Mn3RhIr4 (Cmmm)
functional: r²SCAN
density: 15.71 g/cm3
formation energy ΔEcp relative to the most competing phases: 34 meV atom⁻¹
cohesion energy: 5.78 eV per atom
DOS at EF: 0.82 per eV per atom

Ce2Pt4RhSi3 (Ibam, No. 72)
functional: r²SCAN
volume: 18.0 Å³ per atom

Be3Mn2Si (R-3m, No. 166)
functional: r²SCAN
B0: 105 GPa

Sr4Rh3 (I-43d)
functional: r²SCAN
net spin moment: 0.00 Bohr magnetons per atom

B4H2O7 (P21, No. 4)
functional: GW (G0W0@r2SCAN)
calculated band-gap energy: 10.68 eV

K3Cr4S8 (R-3m)
functional: r²SCAN
E_form: -1.05 eV per atom

Be12Te3Ti4Zr5 (P-62m, No. 189)
functional: r²SCAN
shear elastic modulus: 87 GPa
modulus of elasticity in tension: 207 GPa

CuNi2O3 (C2/m, No. 12)
functional: r2SCAN+U
largest atomic magnetic moment: 1.64 μ_B
saturation magnetization: 0.00 T

Rb3Nd2Ag3O6 (R-3)
functional: r²SCAN
density: 5.32 g/cm3
formation energy ΔEcp relative to the most competing phases: 72 meV atom⁻¹

C3Ge2U4 (P4/mmm, No. 123)
functional: GGA-PBE
E_form: -0.12 eV per atom

Br5MnTi (C2/m, No. 12)
functional: r2SCAN+U+rVV10
calculated band-gap energy: 1.51 eV

Li2BaPbO4 (C2/m)
functional: r²SCAN
remark: the crystal is unstable
ΔE for O2 release: -2.45 eV per molecule

Cl6CrNiRb2 (I4/mmm, No. 139)
functional: r2SCAN+U+rVV10
largest atomic magnetic moment: 3.44 μ_B
saturation magnetization: 0.00 T
energy change from FM to the most stable non-FM ordering: -53 meV per magnetic atom

CaPt2Al (R-3m)
functional: GGA-PBE
density: 10.32 g/cm3
formation energy ΔEcp relative to the most competing phases: -39 meV atom⁻¹
cohesion energy: 5.15 eV per atom
DOS at EF: 0.40 per eV per atom

Li3Mn2O5 (P-1), gap: HSE06, wavelength: 589, thickness: 500
functional: r2SCAN+U
calculated EP at the smallest direct gap: 0.03 eV

double perovskite Ba2NiO6Os
functional: r²SCAN
density: 7.93 g/cm3
formation energy ΔEcp relative to the most competing phases: -31 meV atom⁻¹
cohesion energy: 5.45 eV per atom
DOS at EF: 0.62 per eV per atom

AcCl6La (P21/m, No. 11)
functional: HSE
calculated band-gap energy: 5.98 eV

C4MoTi2V (I4/mmm, No. 139)
functional: r²SCAN
net spin moment: 0.00 Bohr magnetons per atom

AgScSe2 (R3m, No. 160)
functional: HSE
calculated Eg^dir: 2.43 eV

Br2Cl2Te6 (P-1, No. 2)
functional: r2SCAN+rVV10
E_form: -0.29 eV per atom

C5H6S2Cl2 (P21/m, No. 11)
functional: r2SCAN+D4
net spin moment: 0.00 Bohr magnetons per atom

LaPt4Sn12 (Im-3, No. 204)
functional: r²SCAN
net spin moment: 0.00 Bohr magnetons per atom

Mg2VPt3 (P4/mmm)
functional: r²SCAN
shear elastic modulus: 81.1 GPa

Ga11Zn3Zr4 (Pmmm, No. 47)
functional: GGA-PBE
B0: 91 GPa

Cl2Cu (C2/c, No. 15)
functional: r²SCAN
remark: the magnetic order is undecided
largest atomic magnetic moment: 0.58 μ_B
saturation magnetization: 0.00 T
energy change from FM to the most stable non-FM ordering: 0.0 meV per magnetic atom
observed: Cl2Cu (C2/m): ordered moment = 0.5 μB (for Cu, at 2 K, by neutron diffraction, on a powder)

Sr3Ag2H9 (P-3m1)
functional: GGA-PBEsol
volume: 12.1 Å³ per atom

BaIrAl4Si2 (P4/mmm), no spin
functional: GGA-PBE
volume: 19.4 Å³ per atom

BaCu2Te2 (I4/mmm, No. 139)
functional: r²SCAN
density: 6.67 g/cm3
formation energy ΔEcp relative to the most competing phases: 69 meV atom⁻¹
cohesion energy: 3.69 eV per atom

Rb2AgAuI6 (I4/mmm)
functional: HSE
calculated Eg^dir: 0.85 eV

As2FeK (P21/m, No. 11), double counting: fixed, kelvin: 600
functional: PBEsol+DMFT at 600 K with a fixed double counting, paramagnetic
DMFT gap in the paramagnetic phase: 0.0 eV
DMFT mass enhancement: 2.5
DMFT electronic specific heat coefficient per formula unit: 20.6 mJ/(mol K²)
largest long-lived local moment along one axis in paramagnetic DMFT: 1.3 μ_B
largest DMFT instantaneous on-site magnetic moment (z component): 2.17 μ_B

AlCrO2 (R-3m, No. 166)
functional: r²SCAN
largest atomic magnetic moment: 2.87 μ_B
saturation magnetization: 0.00 T
spin polarization ratio at the Fermi energy (absolute value): 0.0 %
energy change from FM to the most stable non-FM ordering: -429 meV per magnetic atom

KPrSe4Si (P21, No. 4)
functional: r²SCAN
remark: 4f moments left out
net spin moment: 0.00 Bohr magnetons per atom